First-principles data

Within PBEsol+D3(BJ), N (space group C2/c) (at 4 GPa) is found to have a volume per atom of 13.9 Å³ per atom. Within r²SCAN, SrB2ZrS3O3 (space group P1) is found to have a volume per atom of 16.7 Å³ per atom. AuPdCa2 (space group Immm) was studied in OFR2, where its volume per atom equals 22.0 Å³ per atom. Within rVV10, GaCl2I (space group P-1) (at 2 GPa) is found to have a volume per atom of 27.9 Å³ per atom. Within r²SCAN, HfPdGa2 (space group P4/mmm) is found to have a volume per atom of 16.4 Å³ per atom. AgLiB2O4 (space group I-4) was studied in HSE06, where its volume per atom equals 8.5 Å³ per atom. LiKO (space group I4/mmm) was studied in PBEsol, where its volume per atom equals 19.4 Å³ per atom. Within N12, BiAuS2 (space group R-3m) (+1.5% biaxial strain in the (0001) plane) is found to have a volume per atom of 28.8 Å³ per atom. Within HSE06, Ga2Al4N5As (space group Cm) is found to have a volume per atom of 12.3 Å³ per atom. SnAuHf6 (space group Pm-3) was studied in PET-OMat-S (machine-learned potential), where its volume per atom equals 21.1 Å³ per atom. Within r²SCAN, Zn7MgS6O2 (space group P3m1) is found to have a volume per atom of 17.6 Å³ per atom. AuIn2 (space group Fm-3m) was studied in rMS-RPBEl, where its volume per atom equals 23.7 Å³ per atom. When AuIn2 (Fm-3m) is measured, the volume is 22.91 Å³/atom (diffraction). Within HSE06, Zn2Zr6P (space group P-62m) is found to have a volume per atom of 20.0 Å³ per atom. Within rev-vdW-DF2, 3R-TaSe2 (space group R3m) is found to have a volume per atom of 22.4 Å³ per atom. In experiments on TaSe2 (P63/mmc), the volume is 21.75 Å³/atom (diffraction). Within LDA, B19 RhMo is found to have a volume per atom of 14.1 Å³ per atom. antifluorite Li2O (+1.5% uniaxial strain along [111]) was studied in LDA, where its volume per atom equals 7.6 Å³ per atom. Experiment gives unstrained Li2O (Fm-3m) a volume of 8.18 Å³/atom (diffraction).